Simulation summary

Calculations on PbZrO3 in Amm2 with DFT (r2SCAN) yield a calculated bandgap of 3.10 eV.

Calculations on Mo2Nb3C2N3 in Amm2 with SevenNet-0 (machine-learned potential) yield a modulus of rigidity (Hill average) of 128.3 GPa, a Young's modulus E in the Hill approximation of 334.2 GPa, a Voigt-Reuss-Hill Poisson ratio ν$_{VRH}$ of 0.302, a longitudinal sound velocity v$_l$ (polycrystalline) of 7.459 km/s, a transverse elastic wave velocity in the polycrystal of 3.973 km/s and a Debye temperature from elastic wave velocities of 595.0 K.

With DFT (r2SCAN), we obtain for diamond-cubic Ge a bulk modulus of 72 GPa. As measured, Ge (Fd-3m) has a bulk modulus of 75 GPa (diamond, 300 K).

Calculations on RbFeAsO$_4$ in Pna2$_1$ with PBE+U yield a max. atomic spin moment m$_s$ of 3.720 Bohr magnetons.

With PET-OMat-S (machine-learned potential), we obtain for SbAgSn2Bi2 in P-6m2 a lowest ω$_{opt}$(Γ) (< 0 if imaginary) of -52.01 cm-1.

Calculations on ZnAl2S4 in Fd-3m with HSE06@PBE yield a calculated bandgap of 3.41 eV. As measured, ZnAl2S4 (Fd-3m) has a band gap of 3.42 eV (spinel).

Calculations on Cd$_2$STe in P$\bar{4}$m2 with DFT (LDA) yield a m$_h$* (harmonic average over directions) of 0.126 m_e.

Calculations on Pt$_4$GeSi in P$\bar{6}$m2 with DFT (PBEsol) yield a volume per atom of 14.9 Å³/atom.

Calculations on Be3P2 in Ia-3 with MACE-MPA-0 (machine-learned potential) yield a volume per atom of 13.2 Å³/atom.

With hybrid DFT (HSE06), we obtain for InGaScAlO$_6$ in Cm a calculated smallest direct gap of 4.381 eV.

With DFT (PBEsol), we obtain for Ge$_3$Si$_2$C$_3$ in Pm (ε$_{biax}$ = +2.4% in the (100) plane) a maximum distance from C to its first-shell neighbors of 2.063 Å and a (100) out-of-plane strain of -1.958 %.

With DFT (r2SCAN), we obtain for Ga$_2$Al$_2$N$_3$Sb in Pm a volume per atom of 14.9 Å³/atom.

Calculations on NaBiS$_2$ in I4$_1$/amd with GLLB-SC yield a calculated bandgap of 1.65 eV. Experimentally, NaBiS2 (alloy, Fm-3m) has a band gap of 1.4 eV (nanostructure, optical absorption).

With PBE+D3(BJ), we obtain for 1T-HfSe$_2$ in P$\bar{3}$m1 a cell parameter a of 3.717 Å, a cell length c of 6.065 Å, a density of 7.699 g/cm³, an average distance from each atom to its closest neighbor of 2.669 Å and a shortest distance between hafnium and a neighbouring atom of 2.669 Å. Experimentally, it has a = 3.75 Å (hexagonal) and a density of 7.46 g/cm³.

With GW (G₀W₀@PBE), we obtain for Ge$_2$SSe in P2$_1$/m (ε$_{biax}$ = +1.2% in the (001) plane) a calculated smallest direct gap of 1.495 eV. In the lab, unstrained Ge2SSe (alloy, Pnma) shows a smallest direct gap of 1.38 eV (polarised absorption and photoreflectance).

With DFT (LDA), we obtain for HfTi$_3$Si$_4$ in Pmm2 (remark: doubtful: it includes the strain energy of another functional's geometry) an E$_f$ of -0.56 eV/atom.

Calculations on Zr$_2$Ni in I4/mcm with DFT (PBEsol) yield a cell parameter a of 6.423 Å, a cell length c of 5.147 Å, a density of 7.543 g/cm³, an average distance from each atom to its closest neighbor of 2.676 Å, a minimum distance from Zr to its nearest neighbors of 2.727 Å and a maximum distance from Zr to its first-shell neighbors of 3.400 Å. Experimentally, it has a = 6.483, c = 5.267 Å (CuAl2 (C16) type, 298 K) and a density of 7.234 g/cm³ (single crystal, 293 K).

With DFT (r2SCAN), we obtain for Ca4SnBi in P4mm (on the lattice of Ca4AlBi) a N(E) within ~0.2 eV of E$_F$ of 0.702 states/eV per atom.

Calculations on Hf$_3$ZrO$_8$ in P$\bar{4}$2m (ε$_{biax}$ = +0.5% in the (001) plane) with PET-MAD-S 1.6 (machine-learned potential) yield a strain-induced change in total energy of 0.991 meV atom⁻¹ and an average in-plane stress (σ$_{xx}$ + σ$_{yy}$)/2 (tensile > 0) of 2.888 GPa.

Calculations on SrRuO$_3$ in C2/m (ε$_{biax}$ = +1% in the (100) plane) with DFT (PBE) yield a calculated bandgap of 0.00 eV. Experiment gives unstrained SrRuO3 (phase not stated) a band gap of 0 eV (metallic, no gap).

With DFT (r2SCAN), we obtain for Ba$_2$CaTi$_3$O$_9$ in P$\bar{3}$m1 (remark: doubtful) a m$_h$* (harmonic average over directions) of 1.184 m_e.

Calculations on AuAgB2C2 in P-3m1 (-1% biaxial strain in the (0001) plane) with rev-vdW-DF2 yield a (0001) out-of-plane strain of 0.908 %.

With DFT (PBE), we obtain for YNbO$_4$ in P$\bar{4}$m2 (at p = 12 GPa) (remark: doubtful) a CBM effective mass of 0.62 m_e.

Calculations on zinc-blende SnC in F-43m with DFT (PBEsol) yield a volume per atom of 16.0 Å³/atom.

With GLLB-SC, we obtain for SbI$_3$ in R$\bar{3}$ (with the lattice vectors of AsI$_3$) a m$_h$* (harmonic average over directions) of 1.177 m_e.

With SevenNet-0 (machine-learned potential), we obtain for IrNiCu2 in Cm a lowest ω$_{opt}$(Γ) (< 0 if imaginary) of 93.62 cm-1.

Calculations on rutile GeO$_2$ ([110]–[001] shear strain: +2.25%) with PET-OMat-S (machine-learned potential) (remark: without LO-TO splitting) yield an ω$_{max}$(Γ) of 782 cm-1. Experiment gives unstrained GeO2 (rutile-type, P42/mnm) a highest zone-centre phonon of 873 cm⁻¹ (300 K, micro-Raman spectroscopy).

With DFT (PBEsol), we obtain for WMo in Cmme (-0.75% biaxial strain in the (001) plane) a N(E) within ~0.2 eV of E$_F$ of 0.544 states/eV per atom, an average electron speed at the Fermi level of 7.480 10⁵ m/s, a strain-induced change in total energy of 3.121 meV atom⁻¹ and an average in-plane stress (σ$_{xx}$ + σ$_{yy}$)/2 (tensile > 0) of -3.970 GPa.

With DFT (PBEsol), we obtain for NbWV$_2$O$_8$ in Cmm2 (ε$_{biax}$ = +2.4% in the (100) plane) a volume per atom of 10.9 Å³/atom.

Calculations on α-Ti$_3$C$_2$Si with DFT (LDA) yield a N(E) within ~0.4 eV of E$_F$ of 0.305 states/eV per atom.

Calculations on HgBe2SeTe2 in Imm2 with PET-MAD-S 1.6+D3(BJ) (machine-learned potential) yield a modulus of rigidity (Hill average) of 29.27 GPa, a Young's modulus E in the Hill approximation of 74.75 GPa, a Voigt-Reuss-Hill Poisson ratio ν$_{VRH}$ of 0.277, a longitudinal sound velocity v$_l$ (polycrystalline) of 3.873 km/s, a transverse elastic wave velocity in the polycrystal of 2.151 km/s and a Debye temperature from elastic wave velocities of 246.6 K.

With HSE06@PBE, we obtain for 3C-SiC (uniaxial [001] strain of -1.5%) a calculated smallest direct gap of 5.730 eV. Experiment gives unstrained SiC (3C, F-43m) a smallest direct gap of 6.0 eV (298 K).